Calculated properties

Q: What does r2SCAN give for Na$_{2}$H$_{4}$AlO$_{4}$Cl [#129]?
A: The lattice constant a is 7.509 angstrom and the c-axis lattice parameter is 4.999 angstrom.
In the lab, Na2H4AlO4Cl (P4/nmm) shows a = 7.541, c = 5.059 Å (single crystal, single-crystal X-ray diffraction).

Q: What does MACE-MPA-0+D3(BJ) (machine-learned potential) give for Zr$_{2}$N$_{2}$BrI [#25]?
A: The average volume per atom is 22.8 Å3/atom.

Task: estimate the BEEF-vdW result for neutral Ni on the Ag site (Ni$_{Ag}$) in Ni$_{3}$AgAl$_{4}$ [#123] (32-atom cell, chemical potentials of the pure elements) (remark: doubtful: it includes the strain energy of another functional's geometry).
Answer: ΔE$_{f}$ -1.03 eV

Task: estimate the PBEsol result for Cu3Sc3SiSe8 [P-4].
Answer: average volume per atom 23.9 Å3/atom

Task: estimate the LDA result for the (0001) surface plane of Mo$_{3}$InS$_{3}$ [#176] (t$_{film}$ = 6.6 Å) (remark: doubtful: it includes the strain energy of another functional's geometry).
Answer: γ$_{surf}$ 1.24 J/m^2

Q: What does r2SCAN give for Pb substituting for Pd in δ-Pd2Al3 [P-3m1] (3.57% Pb)?
A: The average DOS within approximately ±0.4 eV of the Fermi level is 0.206 states/eV per atom.

Q: What does PBEsol give for PtPdTe$_{2}$Se$_{2}$ [#7]?
A: The lowest zone-centre optic mode frequency (negative when imaginary) is 53.71 cm^-1.

Task: estimate the HSE12s result for a neutral Al monovacancy (V$_{Al}$) in MgLaCoAl$_{2}$ [#123] (periodic cell with 30 atoms).
Answer: average DOS within approximately ±0.4 eV of the Fermi level 0.388 states/eV per atom

Task: estimate the r2SCAN+D3(BJ) result for the (001) surface plane of Ti$_{2}$NbSi$_{6}$ [#21] (t$_{film}$ = 6.6 Å).
Answer: average DOS within approximately ±0.2 eV of the Fermi level 0.871 states/eV per atom

Task: estimate the PBEsol result for Sn$_{2}$Ge$_{6}$SeS$_{3}$Te$_{4}$ [#6].
Answer: density ρ 5.846 g/cm^3, average nearest-neighbour interatomic distance 2.756 angstrom, lattice constant a 7.029 angstrom, unit-cell parameter b 4.057 angstrom, c-axis lattice parameter 13.73 angstrom and interaxial angle β in the conventional cell 99.80 °

Q: What does MS0 give for the (11$\bar{2}$0) surface plane of HgGaSbTe [#160] (t$_{film}$ = 4.4 Å)?
A: The IP is 5.14 eV.

Q: What does r2SCAN+rVV10 give for Ga$_{19}$Sn$_{2}$P$_{15}$Sb$_{6}$ [#8] (middle pair) (remark: doubtful)?
A: The pair interaction energy (negative = attractive) is -0.158 eV.

Q: What does PBEsol give for the (100) surface plane of BaNiSi [#129] (t$_{film}$ = 10.0 Å)?
A: The γ$_{surf}$ is 0.84 J/m^2.

Task: estimate the r2SCAN result for the (101) surface plane of Cr$_{2}$Fe$_{5}$ [#139] (t$_{film}$ = 8.4 Å) (remark: doubtful).
Answer: computed VBM–CBM gap 0.00 eV

Task: estimate the vdW-DF-C09 result for the (101) surface plane of Cr$_{2}$Rh$_{3}$Zn [#123] (t$_{film}$ = 8.5 Å).
Answer: electron work function 3.98 eV

Q: What does HSE06 give for Sb2Se2Te [R3m]?
A: The computed width of the largest electronic gap close to E$_{F}$ is 0.609 eV and the computed E$_{LUMO}$ − E$_{HOMO}$ is 0.609 eV.